r2SCAN+rVV10 run on Zn3Ba2P2O2 in I4/mmm finished: calculated density = 5.75 g/cm^3, crystal binding energy relative to isolated atoms = 3.98 eV per atom
r²SCAN run on Ir2ScSi2 in Pbcm finished: atomic volume = 15 Å³/atom
HSE06 run on InZnLiP2 in P-4m2 finished: theoretical band-gap energy = 1.7 eV
r²SCAN run on LuLiGeO4 in I-4 finished: calculated density = 6.81 g/cm^3, decomposition energy ΔE_d (compound minus competing phases) = 145 meV/atom, crystal binding energy relative to isolated atoms = 5.59 eV per atom
r2SCAN+rVV10 run on MgKCs2Cl5 in Pmm2 finished: theoretical smallest valence-to-conduction band separation at the same k-point = 5.33 eV
r2SCAN+rVV10 run on LiInP2Se6 in P-31c finished: calculated density = 4.55 g/cm^3, crystal binding energy relative to isolated atoms = 3.29 eV per atom
r2SCAN fit to orders, Monte Carlo run on TaRuNa2O6 in P2_1/c, transition: Néel finished: T_N (fit to magnetic configurations) = 201 K
r2SCAN+U run on MnNa2KF6 in P-1 finished: max. atomic moment = 3.29 Bohr magnetons, μ_0M = 0.00 T
r²SCAN run on RuIr2B2 in P-6m2 finished: magnetization M = 0.0 μ_B/atom
r²SCAN run on Ca2BiO6As in Cmcm finished: atomic volume = 16 Å³/atom [experimental value: Ca2BiO6As (Cmc21): volume 14.75 Å³/atom (diffraction)]
HSE06 run on Sr2BN5 in R-3m finished: theoretical band-gap energy = 3.3 eV
r2SCAN+rVV10 run on Hf2Br3Cl3 in Pmmn finished: formation energy from the elements = -1.8 eV per atom
r2SCAN+U run on TiCu2F6 in P-31m finished: magnetization M = 0.0 μ_B/atom
r²SCAN run on SnNi4P3 in Pmn2_1 finished: atomic volume = 13 Å³/atom
r²SCAN run on Ba7BrClF12 in P-6 finished: calculated density = 5.24 g/cm^3, decomposition energy ΔE_d (compound minus competing phases) = 3 meV/atom, crystal binding energy relative to isolated atoms = 5.30 eV per atom
PBE0 run on Fe2O5As in C2/c finished: theoretical band-gap energy = 2.0 eV
r²SCAN run on OsNaO3 in Im-3 finished: formation energy from the elements = -1.4 eV per atom
r2SCAN+rVV10 run on Y3SbTe3 in R3m finished: formation energy from the elements = -1.5 eV per atom
GGA-PBE run on CsPO3 (cesium metaphosphate) in Pnma finished: formation energy from the elements = -2.2 eV per atom [experimental value: CsPO3 (phase not stated): formation enthalpy -296.7 kcal/mol (298 K)]
r²SCAN run on MoHf4As3 in I4/mcm finished: rigidity modulus = 55 GPa, elastic modulus = 147 GPa
GGA-PBE run on BeNiB in Cmcm finished: atomic volume = 8 Å³/atom
r2SCAN+rVV10 run on AgInTe2 (silver indium telluride) in Cmmm finished: atomic volume = 35 Å³/atom [experimental value: AgInTe2 (I-42d): volume 33.02 Å³/atom (diffraction)]
r²SCAN run on Ca13Ni2Zn2 in Immm finished: calculated density = 2.29 g/cm^3, crystal binding energy relative to isolated atoms = 2.35 eV per atom, density of states at the Fermi energy = 0.78 per eV per atom
r²SCAN run on CoMgLi2N2 in I-42d finished: magnetization M = 0.0 μ_B/atom
GGA-PBE run on Li3Si in P2/m finished: atomic volume = 15 Å³/atom
G0W0 from r2SCAN (with r2SCAN's spin-orbit coupling added) run on ordered Mg0.5Hg0.5O in R-3m finished: theoretical direct QP gap (G₀W₀+SOC) = 3.98 eV, theoretical difference between the direct and fundamental band gaps (G0W0+SOC) = 0.54 eV
r2SCAN+U run on Cs3CoO5 in Ima2 finished: max. atomic moment = 2.83 Bohr magnetons, μ_0M = 0.00 T, energy by which FM order is favored over the best competing order = -266 meV per magnetic atom
r2SCAN+U run on VNaF6 in Fm-3m, element: K finished: mean binding energy of potassium atoms occupying interstitial voids = 4.68 eV per atom, V_avg for K intercalation = 4.68 V, volume expansion upon K insertion = 3.0 %, energy of the K-filled structure relative to competing phases = 14 meV/atom, magnitude of the volume change per added K atom = 4.1 Å^3
GGA-PBE run on B7PO12 in P1 finished: atomic volume = 32 Å³/atom
r²SCAN run on Mn3Sb2Te in Cmcm finished: magnetization M = 2.0 μ_B/atom
HSEsol run on LaOBr (lanthanum oxybromide) in P4/nmm finished: formation energy from the elements = -3.2 eV per atom
r²SCAN run on Ca2BaP2 in I4/mmm finished: magnetization M = 0.0 μ_B/atom